* B3PN2 (Imm2): PET-OMAD-S (machine-learned potential) E_f -0.63 eV/atom
* Al2CGe (P63/mmc): MACE-MPA-0 (machine-learned potential) E_f 0.01 eV/atom
* AgCuSn (R3m): PBE E_f 0.16 eV/atom
* TiAg2In (Fm-3m): MS2 (remark: doubtful: it includes the strain energy of another functional's geometry) E_f -0.07 eV/atom
* AuCu2In (P-3m1): PBE E_f 0.12 eV/atom
* TiMoSi (I41md): r²SCAN E_f 0.18 eV/atom
* HfNbC (R3m): PET-MAD-S 1.6 (machine-learned potential) E_f -0.67 eV/atom
* TaTiMo2 (Fm-3m): r²SCAN E_f -0.11 eV/atom
* sphalerite-type CdTe: rSCAN (remark: doubtful: it includes the strain energy of another functional's geometry) E_f -0.55 eV/atom; vs expt.: formation enthalpy -93 kJ/mol (298 K, thermochemical tables)
* L10 NiCu (P4/mmm): PBEsol E_f 0.05 eV/atom
* CuGaS2 (R-3m): r²SCAN E_f -0.49 eV/atom
* Ta3TiC4 (P4/mmm): PET-OMAD-S (machine-learned potential) E_f -0.80 eV/atom
* TaMo (Pm-3m): SevenNet-l3i5 (machine-learned potential) E_f -0.24 eV/atom
* WTiC (I-4m2): LDA E_f -0.42 eV/atom
* ordered InP0.75As0.25 (R3m): LDA E_f -0.21 eV/atom
* AgAl3 (P4/mmm): PBEsol E_f -0.03 eV/atom
* CaPb3 (Pm-3m): PET-OMAD-S (machine-learned potential) E_f -0.37 eV/atom
* NaP3 (R-3m): r²SCAN (remark: doubtful: it includes the strain energy of another functional's geometry) E_f 0.20 eV/atom
* K3Ba (Fm-3m): LDA E_f 0.14 eV/atom
* BeSnS2 (P-4m2): LDA E_f -0.53 eV/atom
* TaIrCo2 (P4/mmm): optB88-vdW E_f -0.42 eV/atom
* MgAgAs (F-43m): PET-OMAD-S (machine-learned potential) E_f -0.22 eV/atom
* KSnSb (P63mc): PET-OMAD-S+D3(BJ) (machine-learned potential) E_f -0.35 eV/atom
* TaMo3 (Cmmm): PBE E_f -0.07 eV/atom
* ordered Cd0.5Zn0.5O (I41/amd): LDA (remark: doubtful: it includes the strain energy of another functional's geometry) E_f -1.28 eV/atom
* ScInN2 (R-3m): PBEsol E_f -0.94 eV/atom
* GeSSe (P3m1): PBE+D3(BJ) E_f -0.24 eV/atom
* K2SrC2O6 (R-3m): MACE-MPA-0 (machine-learned potential) E_f -2.18 eV/atom
* Sc2InYN4 (R-3m): RPBE (remark: doubtful: it includes the strain energy of another functional's geometry) E_f -1.08 eV/atom
* TiWN (P3m1): RPBE E_f -0.64 eV/atom
* Li3Cu (Pm-3m): PET-OMat-S (machine-learned potential) E_f 0.01 eV/atom
* NbMoN2 (Imm2): PET-MAD-S 1.6 (machine-learned potential) E_f -0.90 eV/atom